Calculated properties

Task: estimate the optPBE-vdW result for V substituting for Ni in NiTa2O6 (P42/mnm) (1 in 4) (remark: doubtful).
Answer: net magnetic moment of the simulation cell (spin only) 3 μB and maximum local spin moment 2.161 μB

Task: estimate the r²SCAN result for HfTiNi2GaBi (#43).
Answer: directionally averaged hole effective mass (harmonic mean) 0.712 m₀ and mixing energy relative to Hf2Ni2GaBi and Ti2Ni2GaBi in the I-42d structure 7.798 meV per atom

Q: What does GGA-PBEsol give for LuPd4 (I4/m)?
A: The volume per atom is 16.0 Å³ per atom.

Q: What does r²SCAN give for the N_O defect (site 8 of 8) in MgSn3Zn4O8 (#6) (1 of 16 replaced)?
A: The net magnetic moment of the simulation cell (spin only) is 1 μB and the maximum local spin moment is 0.121 μB.

Task: estimate the HSE result for Cs4K4TeSe3 (I4mm).
Answer: calculated Eg 2.83 eV

Q: What does MS0 give for the neutral V_Zn defect (next to 2 Se and 2 Te) in Cd4Zn2Se5Te (#8) (vs. pure elements, 36 atoms/cell) (remark: doubtful: it includes the strain energy of another functional's geometry)?
A: The formation energy is 3.03 eV.

Q: What does r²SCAN+D3(BJ) give for the (010) facet of Y2Rh2In (#71) (8.7 Å thin film)?
A: The γ_surf is 1.77 J m-2.

Q: What does r²SCAN give for the (10-10) facet of W6Ag (#148) (3.4 Å thin film)?
A: The avg. NN distance rNN is 2.544 Å, the extent of the slab's atomic coordinates along the surface normal is 2.968 Å and the closest atom–atom distance is 2.510 Å.

Task: estimate the rev-vdW-DF2 result for IrRhZnGa (#216).
Answer: DOS near EF (about ±0.2 eV) 0.248 states/eV per atom and average Fermi velocity 9.018 10⁵ m/s

In experiments on undoped Fe3Al2Si3 (P-1), the band gap is 0.18 eV (polycrystal, Arrhenius plot of resistivity).
Task: estimate the HSE result for the Sn_Si defect (11-fold site) in Fe3Al2Si3 (#2) (doped with 16.7% tin).
Answer: calculated largest energy gap near the Fermi level 0.830 eV and calculated highest occupied to lowest unoccupied eigenvalue gap 0.830 eV

In experiments on V2O5 (Pmmn), the electron affinity is 6.46 eV.
Task: estimate the HSE result for the (100) facet of α-vanadium pentoxide (3.5 Å thin film).
Answer: conduction band minimum below the vacuum level 4.63 eV

Task: estimate the HSE result for MgCd2Te3 (#9).
Answer: closest atom–atom distance 2.797 Å